{"compound": "orthorhombic Sc5SeS4", "space_group": "No. 71", "system": "ε_[100] = -1%, uniaxial", "method": "HSEsol", "computed bandgap energy [eV]": 0.00}
{"compound": "orthorhombic MnCr6Al5", "space_group": "No. 65", "method": "MACE-MPA-0 (machine-learned potential)", "softest optical mode frequency at q = 0 (negative if unstable) [cm^-1]": 45.18}
{"compound": "rhombohedral In2Cu3", "space_group": "No. 166", "method": "HSE12s", "near-Fermi-level density of states (DOS, window half-width ≈ 0.2 eV) [states/eV per atom]": 0.317}
{"compound": "hexagonal lithium antimonide", "space_group": "No. 194", "system": "biaxial ε∥ = +2.4%, (0001) plane", "method": "DFT-PBEsol", "perpendicular strain ε⊥ along the (0001) normal [%]": -0.082}
{"compound": "tetragonal SrAu2Sn2", "space_group": "No. 129", "method": "DFT (LDA)", "average volume per atom [Å³/atom]": 24.2}
{"compound": "tetragonal BeAg2SnSe4", "space_group": "No. 121", "system": "biaxial ε∥ = +1%, (001) plane", "method": "DFT-r2SCAN", "a [Å]": 5.610, "lattice parameter c [Å]": 12.54, "ρ [g/cm^3]": 5.546, "mean NN distance [Å]": 2.407, "smallest first-neighbour distance of tin [Å]": 2.584, "maximum distance from Sn to its first-shell neighbors [Å]": 2.584}
{"compound": "CO2-III", "space_group": "Cmce", "experimental value": "CO2 (Pa-3): volume = 14.82 Å³/atom (150 K, diffraction)", "method": "r²SCAN+D3(BJ)", "remark": "doubtful: two programs disagree under rVV10", "average volume per atom [Å³/atom]": 13.9}
{"compound": "Pb2Cd2SnSe5", "space_group": "R-3m", "system": "R-3m order with 25% unlike pairs", "method": "DFT-PBEsol", "formation energy from the elements [eV atom⁻¹]": -0.49}
{"compound": "orthorhombic Au2Pd3NiIn2", "space_group": "No. 38", "method": "r²SCAN+rVV10", "remark": "doubtful: it includes the strain energy of another functional's geometry", "formation energy from the elements [eV atom⁻¹]": -0.32}
{"compound": "tetragonal TiRu5Al4", "space_group": "No. 123", "method": "HSEsol", "near-Fermi-level density of states (DOS, window half-width ≈ 0.2 eV) [states/eV per atom]": 0.443}
{"compound": "triclinic Cd2Hg4Se3S3", "space_group": "No. 1", "system": "biaxial ε∥ = -1%, (010) plane", "method": "DFT-r2SCAN", "remark": "doubtful: the gap is so narrow that the bands may be crossed or inverted", "computed direct band gap [eV]": 0.089}
{"compound": "pyrochlore indium disilicate", "system": "biaxial ε∥ = +2%, (001) plane", "method": "DFT-PBEsol", "harmonic mean of the directional hole effective masses [m₀]": 1.568, "strain-induced change in total energy [meV atom⁻¹]": 10.64, "mean in-plane stress (negative in compression) [GPa]": 9.002}
{"compound": "orthorhombic Hf4Fe3Pt", "space_group": "No. 47", "system": "ferromagnetic", "method": "DFT-PBEsol", "average volume per atom [Å³/atom]": 15.9}
{"compound": "tetragonal NiCu3Al", "space_group": "No. 107", "system": "under 2.5 GPa", "method": "SG4", "computed bandgap energy [eV]": 0.00}
{"compound": "monoclinic TiPdPt6", "space_group": "No. 12", "method": "DFT (LDA)", "remark": "doubtful: it includes the strain energy of another functional's geometry", "formation energy from the elements [eV atom⁻¹]": -0.45}
{"compound": "monoclinic Y2FeCoGe4", "space_group": "No. 5", "system": "biaxial ε∥ = +1.5%, (001) plane", "method": "DFT-PBEsol", "near-Fermi-level density of states (DOS, window half-width ≈ 0.4 eV) [states/eV per atom]": 0.730, "strain-induced change in total energy [meV atom⁻¹]": 3.600, "mean in-plane stress (negative in compression) [GPa]": 2.247}